Simulation summary

rhombohedral AlBiO<sub>3</sub>; HSE; computed electronic band gap 4.1 eV
Pt<sub>2</sub>PI [P-4m2]; HSE; computed electronic band gap 0.2 eV
AlCuTeS [Pnma]; GGA-PBE; computed electronic band gap 1.8 eV
InNaTeSe [P6<sub>3</sub>/mmc]; HSE; computed electronic band gap 0.6 eV
TbRhIn5 [P4/mmm]; r²SCAN (remark: 4f levels left out); computed electronic band gap 0.0 eV
Be<sub>2</sub>Ru [P-62m]; GGA-PBE; computed electronic band gap 0.0 eV; vs experimental value: Be2Ru (phase not stated): band gap 0 eV (a metal, no gap)
Hg3AsSeI [P3]; r2SCAN+rVV10; computed electronic band gap 1.8 eV
Mg<sub>2</sub>CaSr<sub>3</sub>As<sub>4</sub> [Cm]; HSE; computed electronic band gap 1.8 eV
RbTaS₃ (rubidium tantalum sulfide) [P6₃mc, no. 186]; HSE; computed electronic band gap 1.0 eV
CsTaSe3 [P63/mmc]; HSEsol; computed electronic band gap 0.0 eV
elpasolite AlNaK<sub>2</sub>F<sub>6</sub>; evGW0; computed electronic band gap 12.8 eV
ordered Ba<sub>0.25</sub>Ca<sub>0.75</sub>Se [P-6m2]; HSE; computed electronic band gap 2.9 eV
Ac<sub>2</sub>HAsO<sub>2</sub> [Imm2]; LDA; computed electronic band gap 0.6 eV
Ba<sub>2</sub>LiNaF<sub>6</sub> [P4/mbm]; HSE; computed electronic band gap 8.6 eV
AlCa<sub>2</sub>Cl<sub>7</sub> [C2]; r²SCAN; computed electronic band gap 5.5 eV
BeNi<sub>3</sub>U<sub>2</sub> [P6<sub>3</sub>/mmc]; r²SCAN; computed electronic band gap 0.0 eV
Be<sub>2</sub>BPN<sub>4</sub> [I-42m]; HSE; computed electronic band gap 4.8 eV
double perovskite BiNaCs<sub>2</sub>F<sub>6</sub>; DD-r2SCANH with spin-orbit coupling; computed electronic band gap 7.5 eV
ordered Cs<sub>0.5</sub>K<sub>0.5</sub>H [I4<sub>1</sub>/amd], start: HSE06; GW (G0W0 from HSE06); computed electronic band gap 5.5 eV
Al3BP4O16 [I-4]; HSE; computed electronic band gap 8.0 eV
AlScHg<sub>2</sub>F<sub>6</sub> [Fm-3m]; DD-r2SCANH with spin-orbit coupling; computed electronic band gap 2.3 eV
BiInCs<sub>2</sub> [R3]; HSE; computed electronic band gap 0.4 eV
Ni<sub>3</sub>Mg<sub>5</sub>Li<sub>2</sub>O<sub>10</sub> [P-1]; HSE; computed electronic band gap 2.6 eV
Li<sub>4</sub>SiO<sub>4</sub> [P-42<sub>1</sub>c]; HSE; computed electronic band gap 7.1 eV
Co<sub>5</sub>Ca<sub>3</sub>O<sub>10</sub> [Cm]; r2SCAN+U; computed electronic band gap 1.4 eV
Ta2WO8 [Pmma]; r2SCANh; computed electronic band gap 2.7 eV
Co<sub>3</sub>Mn<sub>3</sub>Ge<sub>2</sub>S [P-62m]; GGA-PBE; computed electronic band gap 0.0 eV
K2NiF4-type CdCs<sub>2</sub>Cl<sub>4</sub>; HSE; computed electronic band gap 4.5 eV; vs experimental value: CdCs2Cl4 (Ruddlesden-Popper n=1, I4/mmm): optical gap 4.91 eV (nanostructure, 11 nm, diffuse reflectance UV-vis)
CaAuSb [P63mc]; GGA-PBE; computed electronic band gap 0.0 eV
Cu2O(SeO4) [C2/m]; r²SCAN; computed electronic band gap 1.1 eV
W<sub>2</sub>HfO<sub>8</sub> [C2/c]; r2SCANh; computed electronic band gap 4.5 eV
CsFrSe<sub>2</sub> [Imm2]; HSE; computed electronic band gap 2.1 eV